First-principles data

Task: estimate the DFT-LDA result for trigonal V5WC3 (P3m1, no. 156).
Answer: mean density of states in a window of roughly ±0.2 eV centred on EF 0.530 states/eV per atom

Q: What does DFT (PBEsol) give for cubic LiZrPdGa (F-43m, no. 216)?
A: The effective mass of electrons is 1.17 m0.

Task: estimate the PET-MAD-S 1.6 (machine-learned potential) result for rhombohedral InGa2B2P5 (R3m, no. 160).
Answer: wavenumber of the lowest-lying optical phonon at the Brillouin zone centre (negative if imaginary) 55.63 cm⁻¹

In the lab, unstrained TeO2 (P41212) shows a volume of 14.70 Å³/atom (diffraction).
Task: estimate the DFT (PBEsol) result for orthorhombic TeO2 (Fdd2, no. 43) (+2% uniaxial strain along [010]) (remark: doubtful: it relaxed to a cell whose proportions differ from the given one's by over 8%).
Answer: atomic volume 15.5 Å³ per atom